With r²SCAN, we obtain for Ru2 Sn1 Ta1 (I4/mmm, No. 139) a shear modulus of 107 GPa and a Young's modulus of 280 GPa.
Calculations on Al7 Pd17 Ta1 Zn7 (F-43m, No. 216) with r²SCAN yield a shear modulus of 36 GPa and a Young's modulus of 100 GPa.
Calculations on TiBeSi (P63/mmc) with r²SCAN yield a shear modulus of 110 GPa and a Young's modulus of 263 GPa.
With r²SCAN, we obtain for La1 Ni1 Ru1 (Imma, No. 74) a shear modulus of 31 GPa and a Young's modulus of 86 GPa.
With r²SCAN+rVV10, we obtain for Cr3 O5 (Cmcm, No. 63) a shear modulus of 97 GPa and a Young's modulus of 252 GPa.
Calculations on RaZn2As2 (I4/mmm) with r²SCAN+rVV10 yield a shear modulus of 32 GPa and a Young's modulus of 81 GPa.
Calculations on Mo1 Ta5 Te4 (Cmmm, No. 65) with r²SCAN+rVV10 yield a shear modulus of 35 GPa and a Young's modulus of 89 GPa.
With r²SCAN+rVV10, we obtain for RbYHf2O6 (P4/mmm) a shear modulus of 28 GPa and a Young's modulus of 75 GPa.
With r²SCAN, we obtain for As2 Co4 Ge2 K1 La1 (P4/mmm, No. 123) a shear modulus of 36 GPa and a Young's modulus of 89 GPa.
Calculations on La2 Li1 O16 Sr6 V3 (C2/m, No. 12) with r²SCAN+U yield a shear modulus of 76 GPa and a Young's modulus of 192 GPa.
Calculations on Br1 Mn1 Se15 W7 (Cm, No. 8) with r²SCAN+rVV10 yield a shear modulus of 30 GPa and a Young's modulus of 74 GPa.
With r²SCAN, we obtain for platinum(II) sulfate (Im-3m, No. 229) a shear modulus of 13 GPa and a Young's modulus of 36 GPa.
Calculations on lanthanum pentanickel (P6/mmm, No. 191) with DFT-LDA yield a shear modulus of 68 GPa and a Young's modulus of 179 GPa. Experimentally, it has a shear modulus of 55.5 GPa (single crystal) and a Young's modulus of 162.8 GPa (0 K, resonant ultrasound).
Calculations on Lu15In4NbN20 (R3m) with r²SCAN yield a shear modulus of 132 GPa and a Young's modulus of 322 GPa.
With r²SCAN, we obtain for Co2 Ge1 Mn2 Ni2 Sn1 (Pmmm, No. 47) a shear modulus of 82 GPa and a Young's modulus of 212 GPa.
Calculations on Ti15Ga5Sn4 (I4/mcm) with r²SCAN yield a shear modulus of 69 GPa and a Young's modulus of 173 GPa.
With r²SCAN, we obtain for Hf1 N2 Y1 (R-3m, No. 166) a shear modulus of 158 GPa and a Young's modulus of 382 GPa.
Calculations on Hf1 Re1 (Fd-3m, No. 227) with GGA-PBEsol yield a shear modulus of 89 GPa and a Young's modulus of 237 GPa.
With r²SCAN, we obtain for WTc2Si (P4/mmm) a shear modulus of 109 GPa and a Young's modulus of 291 GPa.
Calculations on BaAl2Ge2 (Pnma) with r²SCAN+rVV10 yield a shear modulus of 40 GPa and a Young's modulus of 97 GPa.
Calculations on ZrIrSi (Pnma) with GGA-PBEsol yield a shear modulus of 119 GPa and a Young's modulus of 302 GPa.
Calculations on Ba6Sr4V6O25 (P1) with r²SCAN yield a shear modulus of 29 GPa and a Young's modulus of 73 GPa.
Calculations on Al2 Li1 Ta1 (P4/mmm, No. 123) with r²SCAN yield a shear modulus of 70 GPa and a Young's modulus of 169 GPa.
With r²SCAN, we obtain for Al4 N5 Y1 (R3m, No. 160) a shear modulus of 108 GPa and a Young's modulus of 270 GPa.